Computed values

PBEsol gives Nb₃Sb (Pm3̄n, No. 223) (+2.4% (110) biaxial strain, out-of-plane dimension fixed) a resistivity at 300 K of 74.2 μΩ cm. Experiment gives unstrained Nb3Sb (Pm-3n) a resistivity of 72 μΩ cm (single crystal, 300 K, four-probe ac).
PBE0 gives ordered In₀.₇₅Ga₀.₂₅Se₀.₇₅S₀.₂₅ (R3m, No. 160) (+1.5% shear deformation between [11̄00] and [0001]) a calculated smallest direct gap of 1.877 eV.
PET-MAD-S 1.6 (machine-learned potential) gives AuInSn (P4₂/mmc, No. 131) a formation energy of -0.18 eV per atom.
HSE06+BSE predicts that SrHfV₂O₈ (C2/m, No. 12) (ε = +1.5% along [001], all other strain components zero) has a binding energy of the lowest direct exciton of 1.371 eV, an energy of the lowest bright exciton of 3.428 eV and a refractive index at 589 nm with excitons of 2.028.
MACE-MPA-0 (machine-learned potential) predicts that AgAlSeS (Cc, No. 9) has a volume of 23.6 Å³ per atom.
TASK gives YSeF (P4/nmm, No. 129) (remark: doubtful) a hole mass (harmonic mean over directions) of 0.538 m_e.
r2SCAN gives Mg₆La₄CuAg (Fmm2, No. 42) a volume of 26.6 Å³ per atom.
r2SCAN gives AlBNP (P3m1, No. 156) (ε_[11̄00] = -3%, uniaxial) a volume of 11.2 Å³ per atom.
r2SCAN predicts that CaLaSe₂ (R3̄m, No. 166) has a resistivity at 300 K of 41.2 μΩ cm.
DD-r2SCANH predicts that PNO (I2₁2₁2₁, No. 24) ((010) biaxial strain, ε = -1%) has a calculated smallest direct gap of 8.904 eV.
r2SCAN+rVV10 gives KAlS₂ (I4̄2d, No. 122) a calculated smallest direct gap of 4.373 eV.
WC+SOC gives PtAu (P4/mmm, No. 123) (superlattice, 1/1 stacking) a calculated band gap of 0.00 eV. In the lab, Au0.5Pt0.5 (alloy) shows a band gap of 0 eV (metallic, no gap).
HSE06 gives Li₃MoO₃F₃ (R3, No. 146) a calculated band gap of 5.76 eV.
BEEF-vdW predicts that BaCuSn₃ (I4mm, No. 107) ((100) biaxial strain, ε = +0.5%) has a density of states within about 0.2 eV of the Fermi level of 0.305 states/eV per atom, an energy relative to the unstrained cell of 0.174 meV/atom and a mean in-plane stress, positive in tension of 0.263 GPa.
HSE06 gives ZnIn₄P₄Se (R3m, No. 160) a formation energy of -0.43 eV per atom.
N12-SX gives In₃Y₂SbTe₆ (Cm, No. 8) a volume of 34.8 Å³ per atom.
SevenNet-l3i5 (machine-learned potential) predicts that ScTiAu₂ (Pmma, No. 51) (remark: without LO-TO splitting) has a highest zone-center phonon frequency of 194 cm⁻¹.
PET-OMAD-S (machine-learned potential) gives ordered Cd₀.₂Hg₀.₄Zn₀.₄Se (I4̄m2, No. 119) a formation energy of -0.45 eV per atom.
r2SCAN predicts that Mg₄SnZnO₆ (C2/m, No. 12) has a mean electron effective mass of 0.77 electron masses.
HSEsol gives Sc₂AgSn (Fm3̄m, No. 225) a density of states within about 0.2 eV of the Fermi level of 0.673 states/eV per atom and a mean Fermi velocity of 3.090 10⁵ m/s.
mBJ gives BeHgGeTe₄ (I4̄, No. 82) a mean electron effective mass of 0.28 electron masses.
PBEsol predicts that AgInTe₂O₈ (C2/m, No. 12) ((001) biaxial strain, ε = +3%) (remark: doubtful: it relaxed to a cell whose proportions differ from the given one's by over 8%) has a calculated smallest direct gap of 0.276 eV.
WC predicts that GeHfO₃ (R3m, No. 160) has a mean electron effective mass of 0.62 electron masses.
PBEsol gives Ca₂AuP (R3m, No. 160) a formation energy of -0.83 eV per atom.
HSE06 predicts that HfPtAu2 (P4/mmm) has a formation energy of -0.42 eV per atom.
r2SCAN+rVV10 predicts that PtGaF₆ (C2/m, No. 12) has a volume of 12.5 Å³ per atom.
r2SCAN+D3(BJ) gives GeIBr₂ (C2/m, No. 12) (under 2 GPa) a lowest optical phonon at the zone centre (negative if imaginary) of 27.96 cm⁻¹.
SG4 predicts that BC8 Si (ε_[001] = +3%, uniaxial) (remark: doubtful: differences from other cells or methods may come from unequal k-meshes, smearings or other settings; without LO-TO splitting) has a highest zone-center phonon frequency of 462 cm⁻¹. As measured, unstrained Si (Fd-3m) has a highest zone-centre phonon of 523 cm⁻¹ (298 K, Raman scattering).
PBEsol gives La₄BiAsSb₂ (P2/m, No. 10) a formation energy of -1.25 eV per atom.
BLYP predicts that TiSn₃S₆Se₂ (R3̄m, No. 166) has a calculated band gap of 0.30 eV.
PET-OMAD-S (machine-learned potential) gives InGa₃Al₂As₆ (Pmm2, No. 25) a volume of 23.7 Å³ per atom.
MACE-MPA-0 (machine-learned potential) predicts that ZnInGaTeS₃ (P1, No. 1) has a transverse speed of sound in a polycrystal of 2.211 km/s and an elastic Debye temperature of 247.3 K.